WC run on Sr₃Sb₄ (Fdd2) finished: calculated band gap = 0.3 eV
PBEsol run on Hf2ZrNiSi4 (Pm), +2% uniaxial strain along [010], other dimensions held finished: calculated band gap = 0.0 eV
r²SCAN run on Zn₄GeSi₃N₈ (P-4), +1.6% biaxial strain in the (110) plane, other dimensions held finished: calculated band gap = 3.1 eV
PBE0@PBE run on YAlSe₃ (R32), -2% biaxial strain in the (0001) plane finished: calculated band gap = 2.6 eV
SCAN run on Li₂SrGa₂ (I4/mmm) finished: calculated band gap = 0.0 eV
GW (G0W0@LDA) run on WMoSe₃Te (P3m1), -0.75% uniaxial strain along [1-100] (remark: doubtful) finished: calculated band gap = 0.6 eV
PBEsol run on Na4SSe (P4/mmm) finished: calculated band gap = 2.2 eV
RPBE run on Fe₃Ni₂Co₃Ga₂ (P4mm) finished: calculated band gap = 0.0 eV
PBE run on Sr₂CdP₂ (Ibam), on the lattice of Sr2ZnP2 finished: calculated band gap = 0.8 eV
PBEsol run on 2H-GaSb, +2% biaxial strain in the (10-10) plane finished: calculated band gap = 0.0 eV; vs measured: GaSb (P63mc): band gap = 0.84 eV (nanostructure, monochromated valence EELS onset)
AM05 run on MnFeAl₂Sn₂ (P-4m2) finished: calculated band gap = 0.0 eV
HSE06 run on Sc₂InGaN₄ (Pmm2) finished: calculated band gap = 2.8 eV
HSE06@PBE run on Sb2S3, sheet, -0.8% uniaxial strain along a shortest lattice vector finished: calculated band gap = 1.2 eV
PBE0@PBE run on In₂GaAlO₆ (R3), +4.5% shear strain between [11-20] and [1-100] finished: calculated band gap = 4.4 eV
HSE06 run on CsAlSiO4 (Pnc2) finished: calculated band gap = 5.5 eV
HSE06@PBE run on PbSiF₆ (R-3), +1% biaxial strain in the (10-10) plane finished: calculated band gap = 7.3 eV
GLLB-SC run on GaAl2N3 (Cm) finished: calculated band gap = 5.2 eV; vs measured: GaAl2N3 (alloy, P63mc): band gap = 4.87 eV (film, optical transmittance and reflectance)
PBEsol run on GaAlSe₃ (R3c), on the lattice of InAlSe3 finished: calculated band gap = 0.0 eV
PBEsol run on B₆N₅P (R32), at 2 GPa finished: calculated band gap = 1.6 eV
PBEsol run on W₂Mo₂S₇Se, 2D form, +1% biaxial strain in its plane finished: calculated band gap = 1.5 eV
HSE06@PBE run on BiSbAs₂O₁₀ (P-1), -1% biaxial strain in the (100) plane finished: calculated band gap = 2.5 eV
PBE run on ordered W₀.₄Mo₀.₆ (C2/m), +1% uniaxial strain along [001] finished: calculated band gap = 0.0 eV
AM05 run on TaVCo₆ (P-6m2) finished: calculated band gap = 0.0 eV
PBEsol run on Sc2Ga2AlN5 (C2/m), on the lattice of Sc2In2AlN5 finished: calculated band gap = 1.2 eV